Task: estimate the HSEsol+SOC result for BrHOPb (P6₃mc).
Answer: calculated lowest direct band-gap energy E_dir 3.450 eV

Q: What does rSCAN give for Al₃As₂P (I-4m2)?
A: The calculated lowest direct band-gap energy E_dir is 2.171 eV.

Q: What does PBEsol+D3(BJ) give for strontium orthostannate (Cmce)?
A: The calculated lowest direct band-gap energy E_dir is 3.139 eV.
Experimentally, it has an optical gap of 4.6 eV (roughly, at an unstated temperature, by optical absorption).

Task: estimate the hybrid DFT (HSE06) result for NO₂ScTi (I2₁2₁2₁).
Answer: calculated lowest direct band-gap energy E_dir 2.924 eV